* Li2SO4·H2O in P21: PBE+D3 lattice constant a 5.453 Å, lattice constant b 4.807 Å, lattice constant c 8.137 Å, cell angle β 107.06 degrees [lab value: a = 5.455, b = 4.869, c = 8.176 Å (diffraction, on the paper's own axes)]
* rhombohedral BiFeO3 in R3c: HSE06+D3 volume 12.1 Å³ per atom [lab value: volume = 12.46 Å³/atom (298 K, diffraction)]
* BaIn₂O₄ in P2₁/c, #14: revPBE+D3 volume 15.1 Å³ per atom [lab value: volume = 14.68 Å³/atom (diffraction)]
* gallium antimonide-I: DFT (LDA) longitudinal speed of sound 4.17 km/s, transverse speed of sound 2.41 km/s, Debye temperature 261 K [lab value: longitudinal speed of sound = 4.3 km/s, transverse speed of sound = 2.52 km/s, Debye temperature = 266 K (referred to 0 K)]
* α-dibismuth trimolybdenum dodecaoxide: revPBE+D3 (remark: D3 may have made this false; it relaxed far from the starting structure) formation energy -1.73 eV per atom
* inverse perovskite lithium barium fluoride: RPBE lattice constant a 4.120 Å [lab value: a = 3.996 Å (inverse cubic perovskite, X-ray powder diffraction)]
* Pd₃Pb in Pm3̄m, #221: DFT-PBE formation energy -0.28 eV per atom [lab value: formation enthalpy = -118 kJ/mol (give or take 0.032, by direct synthesis calorimetry)]
* boron antimonide in F4̄3m, #216: DFT (r2SCAN) formation energy 0.30 eV per atom
* NaCeP₂Se₆ in P2₁/c, #14: PBE0 net magnetic moment 0.10 μB per atom
* anosovite-type tantalum(V) nitride: HSEsol calculated band gap 2.19 eV
* antifluorite potassium sulphide, cell and ions relaxed in r2SCAN+rVV10: G0W0 from HSE06 calculated least direct gap 4.81 eV
* Ca2InNbO6 in P21/c: r2SCAN+rVV10 static dielectric constant 25.3 [lab value: Ca(In0.5Nb0.5)O3 (alloy, perovskite): static permittivity = 30 (ceramic, microwave frequency)]
* calcium hexaboride in Pm3̄m, #221: vdW-DF-cx elastic constant C33 435 GPa, elastic constant C44 37.9 GPa, elastic constant C66 37.9 GPa
* scheelite-type strontium molybdate in I4₁/a, #88: DFT (LDA) (remark: of the electrons alone, at long wavelengths) refractive index 1.97, birefringence 0.0122 [lab value: refractive index = 1.91 (at 589 nm)]
* pyrochlore KOs₂O₆: HSEsol volume 13.9 Å³ per atom [lab value: volume = 14.25 Å³/atom (diffraction)]
* K₂AgVS₄ in Fddd, #70: r2SCAN+rVV10 lattice constant a 5.765 Å, lattice constant b 12.811 Å, lattice constant c 21.943 Å [lab value: a = 5.807, b = 12.939, c = 22.296 Å (diffraction, on the paper's own axes)]
* Ba2TiGe2O8 in Cmm2: DFT (r2SCAN) (remark: of the electrons alone, at long wavelengths) refractive index 1.81, birefringence 0.0338
* MgFe2O4 in Imma: revPBE+D3 (remark: D3 may have made this false) isotropic shear modulus 70.6 GPa, isotropic Young's modulus 185 GPa, isotropic Poisson's ratio 0.308 [lab value: MgFe2O4 (alloy, Fd-3m): shear modulus = 80.1 GPa (ultrasonics at 300 MPa)]
* Y-211 (Y211): r2SCAN+D3 (remark: in its own antiferromagnetic order) net magnetic moment 0.00 μB per atom
* PrScO3 in Pnma: HSEsol static dielectric constant 21.8 [lab value: PrScO3 (Pnma): static permittivity = 29 (film, along b, microwave microscopy)]
* wurtzite GaN in P63mc: rVV10 volume 12.0 Å³ per atom [lab value: volume = 11.52 Å³/atom (diffraction)]
* face-centered tetragonal indium: RPBE elastic constant C33 33.8 GPa, elastic constant C44 4.9 GPa, elastic constant C66 2.8 GPa [lab value: C33 = 45.15 GPa (bct, single crystal, 300 K), C44 = 6.55 GPa (single crystal, 293 K), C66 = 12.07 GPa (single crystal, 300 K)]
* gadolinium hexaboride in Pm3̄m, #221: HSE06+D3 spin moment of Gd 7.05 μB [lab value: ordered moment = 6.9 μB (for Gd, by neutron diffraction)]
* pentaniobium trisilicide in I4/mcm, #140: optB86b-vdW volume 16.1 Å³ per atom [lab value: volume = 15.91 Å³/atom (diffraction)]